DFT results

When NbMoCN (P3m1) (+0.5% uniaxial strain along [0001]) is calculated with DFT (PBEsol), the density of states within about 0.2 eV of the Fermi level is 0.379 states/eV per atom, the mean Fermi velocity is 3.399 10⁵ m/s, the energy relative to the unstrained cell is 0.378 meV/atom and the uniaxial stress, positive in tension is 2.798 GPa.
We ran PBE+rVV10L on the Ta-W-Pt compound Ta₃W₂Pt₅ (P4/mmm) ((001) plane strained biaxially by -1.5%) and found that its density of states within about 0.2 eV of the Fermi level is 0.702 states/eV per atom, its energy relative to the unstrained cell is 10.71 meV/atom and its mean in-plane stress, positive in tension is -7.081 GPa.
In experiments on unstrained Fe3Ga (Fm-3m), the ordered moment is 2.5 μB (for Fe). When L12 Fe₃Ga (-1.6% strain applied along the [001] axis) is calculated with LAK, the density of states within about 0.2 eV of the Fermi level is 0.471 states/eV per atom, the mean Fermi velocity is 4.159 10⁵ m/s, the spin polarisation near the Fermi level is -25.39 % and the largest spin moment on one atom is 2.699 μB.
When hcp Pt is calculated with r2SCAN meta-GGA, the density of states within about 0.2 eV of the Fermi level is 1.733 states/eV per atom and the energy relative to the fcc structure is 57.90 meV/atom.
We ran DFT-LDA on the Mn-Fe-Ni compound MnFe₂Ni₃ (P4/mmm) ((001) plane strained biaxially by -0.5%) and found that its density of states within about 0.2 eV of the Fermi level is 1.079 states/eV per atom, its spin polarisation near the Fermi level is -15.47 %, its largest spin moment on one atom is 2.268 μB and its mean in-plane stress, positive in tension is -2.591 GPa.
We ran r2SCAN meta-GGA on the zirconium arsenide Zr₃As (P6₃/mmc) and found that its density of states within about 0.2 eV of the Fermi level is 1.024 states/eV per atom.
We ran DFT (PBE) on the cobalt zirconium tin hydride Co₂ZrSnH₆ (Amm2) (alternating spin-up and spin-down (100) planes) and found that its density of states within about 0.2 eV of the Fermi level is 0.464 states/eV per atom, its spin polarisation near the Fermi level is -4.55 % and its energy relative to the ferromagnetic start is -0.03 meV per Co atom.
We ran RPBE on Pd4SiGe (P-6m2) and found that its density of states within about 0.2 eV of the Fermi level is 0.508 states/eV per atom.
We ran DFT (PBE) on the Hf-Zr compound HfZr (P-6m2) and found that its density of states within about 0.2 eV of the Fermi level is 0.892 states/eV per atom and its mean Fermi velocity is 3.323 10⁵ m/s.
We ran SCAN on the Fe-Co-Pt-Ni compound Fe₂Co₂PtNi (P4mm) ((001) plane strained biaxially by +3.6%) and found that its density of states within about 0.2 eV of the Fermi level is 0.549 states/eV per atom, its spin polarisation near the Fermi level is -47.70 % and its largest spin moment on one atom is 3.037 μB.
We ran DFT (PBE) on TiCrCN (R3m) (at the lattice parameters of TiMoCN) and found that its density of states within about 0.2 eV of the Fermi level is 0.616 states/eV per atom, its mean Fermi velocity is 2.720 10⁵ m/s, its spin polarisation near the Fermi level is 44.75 % and its largest spin moment on one atom is 1.996 μB.
We ran WC on the copper lead hydride CuPbH₃ (Pm-3m) and found that its density of states within about 0.2 eV of the Fermi level is 0.210 states/eV per atom.
We ran DFT (PBEsol) on CaTiN2 (P-6m2) (remark: doubtful) and found that its density of states within about 0.2 eV of the Fermi level is 0.061 states/eV per atom.
When Mn2CoNi (P2/m) is calculated with DFT (PBEsol) (remark: not the ground state), the density of states within about 0.2 eV of the Fermi level is 1.556 states/eV per atom, the mean Fermi velocity is 2.015 10⁵ m/s, the spin polarisation near the Fermi level is 8.41 % and the largest spin moment on one atom is 1.950 μB.
We ran SCAN on the tungsten nitride W₂N (I4₁/amd) and found that its density of states within about 0.2 eV of the Fermi level is 0.549 states/eV per atom.
We ran DFT-LDA on the In-Bi compound InBi (P4/nmm) (remark: doubtful) and found that its density of states within about 0.2 eV of the Fermi level is 0.267 states/eV per atom.
In experiments on HgTe (F-43m), the shear modulus is 14.6 GPa (290 K, Hill average from single-crystal stiffnesses) and the Young's modulus is 39.4 GPa (290 K, Hill average from single-crystal stiffnesses). We ran DFT (PBEsol) on rock-salt HgTe (Fm-3m) and found that its density of states within about 0.2 eV of the Fermi level is 0.568 states/eV per atom, its mean Fermi velocity is 8.652 10⁵ m/s, its shear modulus (Hill average) is 19.60 GPa, its Young's modulus (Hill average) is 53.01 GPa, its elastic constant C11 is 99.18 GPa and its elastic constant C12 is 40.06 GPa.
We ran vdW-DF on VPt2 (Immm) (on the lattice of VNi2) and found that its density of states within about 0.2 eV of the Fermi level is 0.493 states/eV per atom and its mean Fermi velocity is 6.151 10⁵ m/s.
When the cobalt nickel bismuth arsenide Co₂Ni₂BiAs₃ (Pmm2) (at 20 GPa) is calculated with DFT (PBEsol), the density of states within about 0.2 eV of the Fermi level is 0.570 states/eV per atom.
When Cu (Cmcm) is calculated with PBE+D3(BJ), the density of states within about 0.2 eV of the Fermi level is 0.276 states/eV per atom and the mean Fermi velocity is 10.09 10⁵ m/s.
When Ti₅CN₄ (C2/m) (+1.5% shear, axes [001] and [010]) is calculated with r2SCAN meta-GGA, the density of states within about 0.2 eV of the Fermi level is 0.348 states/eV per atom, the energy relative to the unstrained cell is 1.464 meV/atom and the shear stress is 3.240 GPa.
When the copper zinc sulfide CuZnS₂ (P-4m2) is calculated with r2SCAN meta-GGA, the density of states within about 0.2 eV of the Fermi level is 0.645 states/eV per atom and the mean Fermi velocity is 3.352 10⁵ m/s.
When the vanadium nickel silicide V₆NiSi (Pm-3) is calculated with DFT (PBE), the density of states within about 0.2 eV of the Fermi level is 1.572 states/eV per atom, the spin polarisation near the Fermi level is 14.44 % and the largest spin moment on one atom is 0.229 μB.
When V4CrN5 (I4/m) is calculated with DFT-LDA, the density of states within about 0.2 eV of the Fermi level is 0.776 states/eV per atom, the spin polarisation near the Fermi level is 29.20 % and the largest spin moment on one atom is 2.170 μB.
When TaOS (Pmn2₁) (at 6 GPa) is calculated with DFT-LDA, the density of states within about 0.2 eV of the Fermi level is 0.518 states/eV per atom.
We ran PW91 on the Ti-Ta-Co compound TiTaCo₆ (P4/mmm) (+3% strain applied along the [100] axis) and found that its density of states within about 0.2 eV of the Fermi level is 1.081 states/eV per atom.
Experiment gives Co0.75Mn0.25 (alloy, Fm-3m) an ordered moment of 0.6 μB (for Co, average moment). We ran DFT (PBE) on MnCo3 (Cmmm) and found that its density of states within about 0.2 eV of the Fermi level is 1.553 states/eV per atom, its mean Fermi velocity is 2.176 10⁵ m/s, its spin polarisation near the Fermi level is -28.71 % and its largest spin moment on one atom is 2.232 μB.
When the zirconium molybdenum carbide ZrMoC₂ (P4/mmm) ((001) plane strained biaxially by -0.75%) is calculated with DFT-LDA, the density of states within about 0.2 eV of the Fermi level is 0.428 states/eV per atom and the mean Fermi velocity is 6.203 10⁵ m/s.
When the barium bismuth niobium oxide Ba₂BiNbO₆ (P4/mmm) (at 5 GPa) is calculated with r2SCAN+D3(BJ)-ATM, the density of states within about 0.2 eV of the Fermi level is 0.128 states/eV per atom.
We ran DFT (PBEsol) on the hafnium titanium niobium nitride HfTiNbN₃ (I4mm) and found that its density of states within about 0.2 eV of the Fermi level is 0.363 states/eV per atom.
When CaZrIn3Sn3 (P4mm) is calculated with DFT (PBE), the density of states within about 0.2 eV of the Fermi level is 0.500 states/eV per atom.
When Hg₅STe₄ (R3m) is calculated with SCAN (remark: doubtful), the density of states within about 0.2 eV of the Fermi level is 0.051 states/eV per atom.